CdGaSbTe (R3m)
functional: optB88-vdW
remark: without LO-TO splitting
highest Γ-point phonon frequency: 190 cm-1

Zn2NiSc3 (P4/mmm, no. 123)
functional: DFT (PBEsol)
remark: without LO-TO splitting
highest Γ-point phonon frequency: 256 cm-1

Ta2LuGe2 (I4/mmm, no. 139)
functional: MACE-MPA-0 (machine-learned potential)
remark: without LO-TO splitting
highest Γ-point phonon frequency: 257 cm-1

ordered Zn0.25Hg0.75S (Amm2, no. 38)
functional: DFT (LDA)
remark: without LO-TO splitting
highest Γ-point phonon frequency: 313 cm-1

InScSe2 (P63/mmc, no. 194)
functional: DFT (r2SCAN)
remark: without LO-TO splitting
highest Γ-point phonon frequency: 294 cm-1

MgCa2AsSb (Cmc21, no. 36)
functional: SevenNet-0 (machine-learned potential)
remark: without LO-TO splitting
highest Γ-point phonon frequency: 254 cm-1

NaLaHfO4 (P4/nmm)
functional: PET-OMat-S (machine-learned potential)
remark: without LO-TO splitting
highest Γ-point phonon frequency: 759 cm-1

PbCdAg2S2Se2 (Fmm2, no. 42)
functional: DFT (PBEsol)
remark: without LO-TO splitting
highest Γ-point phonon frequency: 265 cm-1

BeCdSSe (Pmm2)
functional: DFT (r2SCAN)
remark: without LO-TO splitting
highest Γ-point phonon frequency: 509 cm-1

NiTa3 (Pm-3n, no. 223)
functional: DFT (PBEsol)
remark: without LO-TO splitting
highest Γ-point phonon frequency: 271 cm-1

GeSi3 (Fmm2)
functional: PET-OMAD-S (machine-learned potential)
remark: without LO-TO splitting
highest Γ-point phonon frequency: 485 cm-1
experiment: Si0.75Ge0.25 (diamond-type random alloy, Fd-3m): highest zone-centre phonon = 502 cm⁻¹ (film, 300 K, Raman scattering)

Y2SiMoO8 (I-4, no. 82), +2.4% biaxial (001) strain at constant perpendicular cell length
functional: DFT (r2SCAN)
remark: without LO-TO splitting
highest Γ-point phonon frequency: 872 cm-1

In2Zn2MgO6 (R3m, no. 160), ε_biax = +1% in the (11-20) plane
functional: DFT (r2SCAN)
remark: without LO-TO splitting
highest Γ-point phonon frequency: 716 cm-1

V2HfS4Se2 (P-3m1, no. 164)
functional: r2SCAN+D3(BJ)
remark: without LO-TO splitting
highest Γ-point phonon frequency: 358 cm-1

ZnNaRbO2 (C2/c, no. 15), keeping the KNaZnO2 lattice
functional: hybrid DFT (HSE06)
remark: without LO-TO splitting
highest Γ-point phonon frequency: 539 cm-1

W2V (I4/mmm, no. 139), +4.5% [001]/[110] shear strain
functional: DFT (r2SCAN)
remark: without LO-TO splitting
highest Γ-point phonon frequency: 316 cm-1

Ag3Zr6TiHf2 (Cmmm, no. 65), ε_biax = +1.5% in the (001) plane
functional: DFT (r2SCAN)
remark: without LO-TO splitting
highest Γ-point phonon frequency: 207 cm-1

SnLa3O (Pm-3m, no. 221), +1.6% biaxial (001) strain at constant perpendicular cell length
functional: hybrid DFT (HSE06)
remark: without LO-TO splitting
highest Γ-point phonon frequency: 338 cm-1

WLaO4 (Cmmm, no. 65)
functional: DFT (PBEsol)
remark: without LO-TO splitting
highest Γ-point phonon frequency: 785 cm-1

ZrNbMo (P3m1)
functional: PET-OMAD-S (machine-learned potential)
remark: without LO-TO splitting
highest Γ-point phonon frequency: 182 cm-1

SnZnCu2Se3S (Cm, no. 8)
functional: DFT (PBEsol)
remark: without LO-TO splitting
highest Γ-point phonon frequency: 305 cm-1

Sn2Si3C3 (Pm, no. 6), ε_biax = +1% in the (100) plane
functional: DFT (r2SCAN)
remark: without LO-TO splitting
highest Γ-point phonon frequency: 994 cm-1

RhAg4 (I4/m)
functional: hybrid DFT (HSE06)
remark: without LO-TO splitting
highest Γ-point phonon frequency: 167 cm-1

VTi3C2Si2 (Pmm2)
functional: DFT (PBEsol)
remark: without LO-TO splitting
highest Γ-point phonon frequency: 722 cm-1

ZnSiN2 (R-3m, no. 166)
functional: DFT (r2SCAN)
remark: without LO-TO splitting
highest Γ-point phonon frequency: 752 cm-1

CaTi2O4-type Al2MgO4, uniaxial [100] strain of +2.25%, laterally clamped
functional: DFT (PBEsol)
remark: without LO-TO splitting
highest Γ-point phonon frequency: 777 cm-1
experiment: unstrained Al2MgO4 (cubic spinel, Fd-3m): highest zone-centre phonon = 768 cm⁻¹ (single crystal, confocal Raman)

Cd2RhMg3 (P4/mmm, no. 123)
functional: DFT (r2SCAN)
remark: without LO-TO splitting
highest Γ-point phonon frequency: 338 cm-1

Ga4BP4Sb (R3m, no. 160), at a pressure of 3 GPa
functional: DFT (PBEsol)
remark: without LO-TO splitting
highest Γ-point phonon frequency: 561 cm-1

TaZr5 (P-62m, no. 189)
functional: hybrid DFT (HSE06)
remark: without LO-TO splitting
highest Γ-point phonon frequency: 214 cm-1

SnTlYI6 (P312, no. 149)
functional: BLYP
remark: without LO-TO splitting
highest Γ-point phonon frequency: 147 cm-1

Ti2ZrNi (P4/mmm)
functional: hybrid DFT (HSE06)
remark: without LO-TO splitting
highest Γ-point phonon frequency: 257 cm-1

PdCa2O4 (Cmmm, no. 65)
functional: SevenNet-l3i5 (machine-learned potential)
remark: without LO-TO splitting
highest Γ-point phonon frequency: 496 cm-1